First-principles data

According to r²SCAN, Al5InSb6 (aluminum indium antimonide) in P31m has a ρ of 4.464 g cm⁻³, an average nearest-neighbour interatomic distance of 2.687 Å, an a of 7.618 Å, a c-axis lattice parameter of 7.255 Å, an average bond length from In to its 4 closest atoms of 2.824 Å and an average bond length from Al to its 4 closest atoms of 2.680 Å.
According to r²SCAN, a neutral Ba vacancy (3-fold site) in Ba5As2 (barium arsenide) in P-1 (28-atom host supercell) has an average nearest-neighbor outward relaxation at the defect site of 0.287 Å and a largest displacement of a host atom of 0.568 Å.
At the optB88-vdW level, an isolated sheet of Mo2S5Se5W3 in Cm (1 layer thick) (remark: doubtful) shows an ionization energy of 5.80 eV.
At the HSE06 level, a (10-10) slab of Ca2Mg6Y intermetallic in P6/mmm (film thickness 7.9 Å) shows an electron work function of 3.34 eV.
According to BLYP, a (100) slab of La2AgCu intermetallic in Pmn21 (film thickness 7.0 Å) (remark: doubtful: it includes the strain energy of another functional's geometry) has a surface energy γ of 0.79 J/m^2.
According to vdW-DF-C09, RhCo3Ni2 intermetallic in P3m1 (remark: doubtful: it includes the strain energy of another functional's geometry) has a ΔE_f of 0.06 eV atom⁻¹.
According to r²SCAN, Ba2CaMg3 intermetallic in P4/mmm has a ΔE_f of -0.05 eV atom⁻¹.
At the PBEsol level, the (001) surface of MoCo8 in I4/mmm (5.2 Å film) shows a magnetization M of 1.19 μB/atom.
At the HSE06 level, a neutral S vacancy (next to 3 Mn) in TaMn2S6 in C2/m (27-atom cell) shows a DOS near E_F (about ±0.4 eV) of 0.168 states/eV per atom, a degree of spin polarisation around E_F of 35.16 %, a total spin magnetic moment of the cell of 21.52 Bohr magnetons and a largest atomic spin magnetic moment of 3.797 Bohr magnetons.
At the r²SCAN level, IrSbS in Pca21 shows a V/N of 18.7 Å^3/atom. Experiment gives it a volume of 18.23 Å³/atom (diffraction).
According to PBEsol, a (010) slab of AgCu5 intermetallic in Amm2 (film thickness 3.9 Å) has a surface energy γ of 1.65 J/m^2.
According to vdW-DF-cx, a Ta substitutional on Zr (next to 2 C and 4 N) in CHf3N3Zr3 in P1 (1 of 9 replaced) (remark: doubtful: the cells may differ in a second way, such as a distortion that only some of them made, so their differences needn't come from the stated change) has a DOS near E_F (about ±0.4 eV) of 0.606 states/eV per atom.
According to HLE16, a (001) slab of SnZnO2 (tin zinc oxide) in P-1 (film thickness 22.2 Å) has an EA of 4.00 eV.
At the HSE06 level, a (110) slab of Ti2TaMo3 intermetallic in P4mm (film thickness 4.4 Å) shows a theoretical E_gap of 0.00 eV.
At the vdW-DF2 level, Zr2Ni4InGa intermetallic in P-3m1 shows a DOS near E_F (about ±0.2 eV) of 0.687 states/eV per atom.
According to r2SCAN+SOC, a (100) slab of SrMgAu5 intermetallic in I-4m2 (film thickness 7.1 Å) (remark: doubtful: it includes the strain energy of another functional's geometry) has a surface energy γ of 0.98 J/m^2.